DFT results

C-type Lu<sub>2</sub>Si<sub>2</sub>O<sub>7</sub>, at 16 GPa
functional: PET-OMat-S (machine-learned potential)
volume: 11.5 Å³/atom
measured: Lu2Si2O7 (C2/m) at ambient pressure: volume 12.51 Å³/atom (293 K, diffraction)

CdPb<sub>4</sub>Te<sub>5</sub> (space group I4/m)
functional: GFN1-xTB (tight binding)
volume: 30.0 Å³/atom